{"formula": "PbFe4TeO9", "sg": "Pmc21", "xc": "r²SCAN", "atomic volume [Å^3/atom]": 13.5}
{"formula": "Sr₃As₂", "sg": "P-3m1, no. 164", "case": "spin-restricted", "xc": "r²SCAN", "atomic volume [Å^3/atom]": 33.6}
{"formula": "rock-salt LiCl", "sg": "Fm-3m", "xc": "r2SCAN0", "atomic volume [Å^3/atom]": 16.6, "expt.": "volume 17.00 Å³/atom (diffraction)"}
{"formula": "Mg3SnO5", "sg": "Cmcm", "xc": "r²SCAN", "atomic volume [Å^3/atom]": 10.1}
{"formula": "Co₃Pd₂Cu₄H₅", "sg": "I4/mmm, no. 139", "xc": "r²SCAN", "atomic volume [Å^3/atom]": 8.8}
{"formula": "Zn2TeSe", "sg": "P-4m2", "xc": "r2SCAN+rVV10", "atomic volume [Å^3/atom]": 25.2}
{"formula": "MgMoCo", "sg": "Pc", "xc": "r²SCAN", "atomic volume [Å^3/atom]": 16.2}
{"formula": "Mg₅VO₆", "sg": "C2/m, no. 12", "xc": "r2SCAN+U", "atomic volume [Å^3/atom]": 9.5}
{"formula": "TaMnSi₂", "sg": "P2₁, no. 4", "xc": "r²SCAN", "atomic volume [Å^3/atom]": 14.4}
{"formula": "Ti₃OsIr", "sg": "I4mm, no. 107", "case": "spin-restricted", "xc": "r²SCAN", "atomic volume [Å^3/atom]": 15.0}
{"formula": "ScNi₄Si₃", "sg": "P2₁/m, no. 11", "xc": "r²SCAN", "atomic volume [Å^3/atom]": 12.7}
{"formula": "Ti4C", "sg": "R-3m", "xc": "r²SCAN", "atomic volume [Å^3/atom]": 14.9}
{"formula": "Sc₅Pd₂Sb", "sg": "I4/mcm, no. 140", "xc": "PBEsol", "atomic volume [Å^3/atom]": 20.4}
{"formula": "CaSc₂Si₂", "sg": "P4₂/mnm, no. 136", "xc": "r²SCAN", "atomic volume [Å^3/atom]": 21.5}
{"formula": "Rh₅AuC₄", "sg": "P-3m1, no. 164", "xc": "r²SCAN", "atomic volume [Å^3/atom]": 11.7}
{"formula": "ZnGa₂SnN₄", "sg": "Pmn2₁, no. 31", "xc": "r²SCAN", "atomic volume [Å^3/atom]": 12.4}
{"formula": "La3Rh2Ge4", "sg": "C2/m", "xc": "r²SCAN", "atomic volume [Å^3/atom]": 22.3}
{"formula": "Fr₃RbPt₂BiSb₃", "sg": "Pm, no. 6", "xc": "r2SCAN+rVV10", "atomic volume [Å^3/atom]": 39.1}
{"formula": "Ba2TiSiP4", "sg": "I-42d", "xc": "r²SCAN", "atomic volume [Å^3/atom]": 37.3}
{"formula": "AlHfBO₅", "sg": "P2₁/c, no. 14", "xc": "r²SCAN", "atomic volume [Å^3/atom]": 10.4}
{"formula": "Mg₂MoSe₃", "sg": "P-1, no. 2", "xc": "r2SCAN+rVV10", "atomic volume [Å^3/atom]": 20.9}
{"formula": "Li₇Mn₉Rh₇O₃₂", "sg": "R3m, no. 160", "xc": "HSE06", "atomic volume [Å^3/atom]": 10.2}
{"formula": "BaFe₄O₇", "sg": "P6₃/m, no. 176", "xc": "r²SCAN", "atomic volume [Å^3/atom]": 13.1, "expt.": "volume 13.27 Å³/atom (diffraction)"}
{"formula": "FeTe₂", "sg": "C2/m, no. 12", "xc": "r2SCAN+rVV10", "atomic volume [Å^3/atom]": 24.5, "expt.": "FeTe2 (Pnnm): volume 21.44 Å³/atom (diffraction)"}
{"formula": "AlMo₂(BO₃)₃", "sg": "P-3, no. 147", "xc": "r2SCAN+U", "atomic volume [Å^3/atom]": 9.4}
{"formula": "CrF₃", "sg": "R-3c, no. 167", "xc": "r2SCAN+U", "atomic volume [Å^3/atom]": 11.6}
{"formula": "Sc₂MnAlBi", "sg": "P2₁/m, no. 11", "xc": "r2SCAN+rVV10", "atomic volume [Å^3/atom]": 22.1}
{"formula": "SrTiF₆", "sg": "P4₂/mcm, no. 132", "xc": "r²SCAN", "atomic volume [Å^3/atom]": 14.0}
{"formula": "MgCr₂ZrTe₅", "sg": "P6₃mc, no. 186", "xc": "r2SCAN+rVV10", "atomic volume [Å^3/atom]": 25.9}
{"formula": "KLaReTcO₆", "sg": "C2/m, no. 12", "xc": "HSE06", "atomic volume [Å^3/atom]": 12.4}
{"formula": "MgBeH₄", "sg": "Pnma, no. 62", "xc": "r²SCAN", "atomic volume [Å^3/atom]": 9.8}
{"formula": "KCo₃O₄", "sg": "P3₁21, no. 152", "xc": "r2SCAN+U", "atomic volume [Å^3/atom]": 13.1}